compound & space group & theory & formation energy [eV per atom] & experiment \\
\hline
CaSc2Rh3 & P4/mmm & r2SCAN & -0.85 & - \\
Ni2ZrMg & Fm-3m, no. 225 & r2SCAN & -0.31 & - \\
Cd2Cs3Cl4F3 & Imm2, no. 44 & r2SCAN+rVV10 & -2.28 & - \\
Tl3Cu2CrF9 & C2/m & r2SCAN+U & -2.16 & - \\
InTc3O12 & R3c & r2SCAN & -1.50 & - \\
FeWGe & F-43m, no. 216 & r2SCAN & 0.04 & - \\
KAg2CeI6 & R-3 & r2SCAN+U & -1.11 & - \\
Au9Ag2Pd & P4/mmm, no. 123 & r2SCAN & -0.07 & - \\
VNiIr2 & R-3m & r2SCAN & -0.43 & - \\
Zn4RuLa & Cmmm, no. 65 & r2SCAN & -0.21 & - \\
HoI2Br & C2/m, no. 12 & r2SCAN+rVV10 & -1.77 & - \\
NpBr3·6H2O & P2/c & r2SCAN+rVV10 & -1.26 & - \\
cubic Ca4Al6O16S & - & r2SCAN & -3.08 & Ca4Al6O16S (mainly orthorhombic ye'elimite with minor cubic polymorph, Pcc2): formation enthalpy = -8524 kJ/mol (powder, 298.15 K) \\
MoNi3Pt4 & I4/mmm & r2SCAN & -0.16 & - \\
RhNiRbF6 & P312, no. 149 & r2SCAN+U & -2.29 & - \\
ZrCo4Cu3O12 & Immm, no. 71 & r2SCAN+U & -1.34 & - \\